When CaMnO3 (Pm-3m) is calculated with LDA+U, the net magnetic moment is 0.00 μB per atom.

When Fe$_{3}$NiB$_{2}$ (Cmcm) (+1% biaxial strain in the (001) plane) is calculated with GGA-PBEsol, the net magnetic moment is 0.92 μB per atom.

When antiperovskite Fe$_{3}$NiN (at 4.5 GPa) is calculated with SCAN, the net magnetic moment is 1.70 μB per atom. In experiments on Fe3NiN (Pm-3m) at ambient pressure, the saturation moment per atom is 1.43 μB (powder).

We ran GGA-PBE on Li$_{5}$VP$_{2}$O$_{9}$ (I4/mcm) and found that its net magnetic moment is 0.12 μB per atom.

We ran WC on Rb$_{2}$AgCrF$_{6}$ (Fm-3m) and found that its net magnetic moment is 0.30 μB per atom.

We ran GGA-PBEsol on MnFe$_{4}$B$_{2}$P (I4/mcm) (-3% biaxial strain in the (100) plane) and found that its net magnetic moment is 0.94 μB per atom. Experimentally, unstrained MnFe4B2P (alloy, tetragonal Cr5B3 type, I4/mcm) has a saturation moment per atom of 0.9387 μB (5 K, SQUID magnetometry).

We ran GGA-PBEsol on NaFeSn2O6 (C2/c) (spins ferromagnetic) and found that its net magnetic moment is 0.50 μB per atom.

When Fe$_{2}$Co$_{5}$Cu$_{3}$ (P3m1) (on the lattice of Fe2Co5Pd3) is calculated with GGA-PBEsol, the net magnetic moment is 1.31 μB per atom.

When a 2D sheet of SbVSe$_{4}$ (on the lattice of SbNbSe4) is calculated with PBE+rVV10L, the net magnetic moment is 0.08 μB per atom.

When NdPd2Si2 (I4/mmm) (+2.4% biaxial strain in the (001) plane) is calculated with r²SCAN, the net magnetic moment is 0.66 μB per atom.

When Cr2O3 (R-3c) (-2% biaxial strain in the (10-10) plane) is calculated with GGA-PBEsol, the net magnetic moment is 0.00 μB per atom.

We ran PBE0 on ScBi$_{2}$FeO$_{6}$ (R3) and found that its net magnetic moment is 0.50 μB per atom.

When Co4InAlO7 (P63/mmc) is calculated with PBE+U, the net magnetic moment is 0.00 μB per atom.

We ran LDA (VWN) on Ru2Cu (P4/mmm) (on the lattice of Al2Cu) and found that its net magnetic moment is 0.00 μB per atom.

When ordered Hf$_{0.5}$Zr$_{0.5}$VO$_{4}$ (Pm) is calculated with GGA-PBEsol, the net magnetic moment is 0.17 μB per atom.

We ran GGA-PBEsol on fcc Ni and found that its net magnetic moment is 0.66 μB per atom. Measurements on Ni (Fm-3m) find a saturation moment per atom of 0.6 μB (bulk).

We ran GGA-PBEsol on cubic KFeO$_{2}$ (on the lattice of KAlO2) and found that its net magnetic moment is 0.62 μB per atom.

We ran GGA-PBEsol on CoPd (P3m1) (+2.4% uniaxial strain along [0001]) and found that its net magnetic moment is 1.09 μB per atom. Experimentally, unstrained CoPd (phase not stated) has a saturation moment per atom of 1.16 μB.

We ran GGA-PBEsol on L21 MnFe$_{2}$Si (+1.2% uniaxial strain along [111]) and found that its net magnetic moment is 0.75 μB per atom. In experiments on unstrained MnFe2Si (Fm-3m), the saturation moment per atom is 0.65 μB (magnetization).

When CoNi$_{5}$O$_{6}$ (P-3m1) (+2.4% biaxial strain in the (0001) plane, other dimensions held) is calculated with GGA-PBEsol, the net magnetic moment is 0.08 μB per atom.

We ran revTPSS on Fe$_{3}$PtSeTe$_{3}$ (P3m1) and found that its net magnetic moment is 0.62 μB per atom.

When PFeNi$_{2}$O$_{6}$ (R3) is calculated with DFT-LDA, the net magnetic moment is 0.50 μB per atom.

We ran GGA-PBE on T′-Pr2CuO4 (I4/mmm) (at 5 GPa) and found that its net magnetic moment is 0.50 μB per atom.

We ran GGA-PBE on V$_{2}$HfCN$_{2}$ (I4/mmm) (on the lattice of Zr2HfCN2) and found that its net magnetic moment is 0.48 μB per atom.

When NaFeHfO$_{4}$ (Pmc2$_{1}$) is calculated with r²SCAN, the net magnetic moment is 0.00 μB per atom.

When CrAsO$_{4}$ (Cmcm) is calculated with GGA-PBE (remark: not the ground state), the net magnetic moment is 0.50 μB per atom.

We ran r²SCAN on a 2D sheet of HfTiMoS$_{6}$ (on the lattice of HfSnMoS6) and found that its net magnetic moment is 0.22 μB per atom.

When SmNi2Si3 (P6/mmm) is calculated with GGA-PBEsol, the net magnetic moment is 0.95 μB per atom.

When YCrO$_{3}$ (R-3c) (-1.5% biaxial strain in the (0001) plane, other dimensions held) is calculated with GGA-PBE, the net magnetic moment is 0.00 μB per atom.

We ran GGA-PBEsol on B20 MnSi (P2$_{1}$3) (-0.8% biaxial strain in the (001) plane) and found that its net magnetic moment is 0.44 μB per atom. Experiment gives unstrained MnSi (B20, P213) a saturation moment per atom of 0.2 μB (spontaneous moment per Mn; helimagnetic in zero field).

When MnTe (P6$_{3}$/mmc) (at 4 GPa) is calculated with WC, the net magnetic moment is 0.78 μB per atom.

When VC (P-6m2) (+2% biaxial strain in the (0001) plane, other dimensions held) is calculated with GGA-PBE, the net magnetic moment is 0.32 μB per atom.